DFT results

rSCAN run on GaInSe2 (P42/m) finished: calculated minimum vertical band gap = 1.881 eV
mTASK run on cesium tetrafluoroantimonate(III) (CsSbF4) (C2) finished: calculated minimum vertical band gap = 6.268 eV
HSE06 run on Tl3AgNa2S6 (C2/m), +0.75% biaxial strain parallel to (001) finished: calculated minimum vertical band gap = 1.052 eV, strain energy Es = 0.791 meV atom⁻¹, average in-plane stress (tensile positive) = 0.792 GPa
HSE06 run on red lead (Pb3O4) (P42/mbc), +1% biaxial strain parallel to (100) finished: calculated minimum vertical band gap = 2.109 eV
GW (G0W0@r2SCAN) run on InZnKCl6 (P312) finished: calculated minimum vertical band gap = 6.518 eV
HSE06 run on zirconium disulfide (ZrS2) (R-3m) finished: calculated minimum vertical band gap = 2.408 eV
HSEsol run on Pb2SeTe (Pmn21), on the lattice of Sn2SeTe finished: calculated minimum vertical band gap = 0.456 eV [experiment: unstrained PbSe0.5Te0.5 (alloy, Fm-3m): band gap = 0.3 eV (300 K, optical gap)]
HSE06@PBE run on Mg4S2SeTe (P3m1), -2% biaxial strain in the (0001) plane finished: calculated minimum vertical band gap = 2.056 eV
GW (G0W0@r2SCAN) run on Zn3Pb2MgTe6 (P3m1) finished: calculated minimum vertical band gap = 1.921 eV
PBEsol run on lithium arsenate (Li3AsO4) (P-43n), +1.5% biaxial strain parallel to (001) finished: calculated minimum vertical band gap = 3.780 eV
OFR2 run on C3Se8 (P-1), pressure: 1 GPa finished: calculated minimum vertical band gap = 1.306 eV
GFN1-xTB (tight binding) run on γ-silicon nitride, -1.5% biaxial strain parallel to (111) finished: calculated minimum vertical band gap = 4.454 eV [experiment: unstrained Si3N4 (cubic spinel, Fd-3m): band gap = 4.8 eV (powder, soft X-ray absorption and emission spectroscopy)]